Simulation summary

We ran DFT-PBEsol on rhombohedral bismuth [R-3m, no. 166] (-2% equibiaxial strain in (10-10)) (remark: doubtful: this method may have relaxed the cell to another structure than the given one) and found that its volume is 34 Å³/atom. When unstrained Bi (R-3m) is measured, the volume is 34.99 Å³/atom (4 K, diffraction). We ran DFT-HSE06 on PbSnO3 [Pnma] (at 6 GPa) and found that its calculated E_g is 3.1 eV. As measured, PbSnO3 (Fd-3m) at ambient pressure has a band gap of 2.8 eV (powder, UV-vis diffuse reflectance). We ran PET-OMAD-S (machine-learned potential) on Hg4ZnSeTe4 [I-4m2, no. 119] (remark: without LO-TO splitting) and found that its maximum zone-center phonon frequency (no LO-TO splitting) is 177 cm^-1. When Ti2PtSiGe [I4/m, no. 87] is calculated with DFT-HSE06, the formation enthalpy is -0.9 eV per atom.